Computed values

At the HSE06 level, CuK4P2S8 in P-1 (remark: without LO-TO splitting) shows a highest zone-center phonon of 602 cm⁻¹.

According to rVV10, CaSnCl4 (calcium tin chloride) in C2/m has a formation energy of -1.91 eV per atom.

At the r²SCAN level, the Al-Ni compound Al3Ni2 in Immm (-2% (100) biaxial strain) shows a volume of 12.7 Å³ per atom.

According to rVV10, AlLaSb2S6 in R3m has an electron effective mass of 0.32 electron masses.

According to LDA, the Rh-Ni-Al compound RhNi4Al5 in P4/mmm (remark: doubtful: it includes the strain energy of another functional's geometry) has a formation energy of -0.77 eV per atom.

At the PBEsol level, LaScIn2N4 (lanthanum scandium indium nitride) in C2/m shows a volume of 13.6 Å³ per atom.

At the HSE06 level, GaAl2P3 (gallium aluminum phosphide) in Immm (in the GaAl2As3 lattice) shows a calculated band gap of 0.00 eV.

According to SevenNet-l3i5 (machine-learned potential), the Nb-Ru compound NbRu3 in P6_3/mmc (in the VRu3 lattice) has a lowest optical phonon at the zone centre (negative if imaginary) of 73.41 cm⁻¹.

At the MACE-MPA-0 (machine-learned potential) level, silver indium ditelluride in R3m shows a volume of 35.2 Å³ per atom. As measured, AgInTe2 (I-42d) has a volume of 33.02 Å³/atom (diffraction).

At the r2SCANh level, zinc-blende BP in F-43m shows a calculated band gap of 1.96 eV. In the lab, BP (F-43m) shows a band gap of 2.0 eV (300 K).

At the r²SCAN level, CaYZn2Ge2 (calcium yttrium zinc germanide) in P-3m1 shows a formation energy of -0.68 eV per atom.

At the SCAN+rVV10 level, ScAl4AgSe8 (scandium aluminum silver selenide) in R3m shows a formation energy of -1.01 eV per atom.

According to SOGGA, CsPH2 in Imm2 has a formation energy of -0.27 eV per atom.

At the HSE12s level, the Ti-Li-Al compound Ti3LiAl2 in Cmmm (in the Ti3ZnAl2 lattice) shows a density of states within about 0.2 eV of the Fermi level of 0.706 states/eV per atom.

At the r²SCAN level, Sr2Cu2NiO2Se2 in I4/mmm shows a magnetic moment of 0.11 μB per atom.

At the AM05 level, W2B3 in Imm2 shows a formation energy of -0.37 eV per atom.

At the BLYP level, LuHOSe in P2_1/m shows a mean electronic relative permittivity of 5.518 and a long-wavelength refractive index (mean over directions) of 2.349.

According to HSEsol, CdMg3SSeTe2 in Cm has a calculated smallest direct gap of 2.272 eV.

At the HSE06 level, Bi2Mg2S4BrCl in Cm shows a lowest optical phonon at the zone centre (negative if imaginary) of 38.29 cm⁻¹.

At the HSE06 level, Cu2SiSe2Te in Imm2 shows a calculated smallest direct gap of 1.152 eV and a hole mass (harmonic mean over directions) of 0.270 m_e.

At the PET-OMAD-S (machine-learned potential) level, the Ca-Mg-Ag-Ga compound CaMgAgGa in F-43m shows a bulk modulus of 48 GPa.

According to r²SCAN, Al2CuS3Br in Cm (remark: doubtful) has a hole mass (harmonic mean over directions) of 1.573 m_e.

According to PBEsol, Cs2NaInH6 (cesium sodium indium hydride) in Fm-3m has a formation energy of -0.17 eV per atom.

According to PBEsol, ordered HgSe0.75Te0.25 in P3m1 has an elastic constant C44 of 11.42 GPa, a Poisson's ratio (Hill average) of 0.373, a longitudinal speed of sound in a polycrystal of 2.866 km/s, a transverse speed of sound in a polycrystal of 1.291 km/s and an elastic Debye temperature of 139.1 K.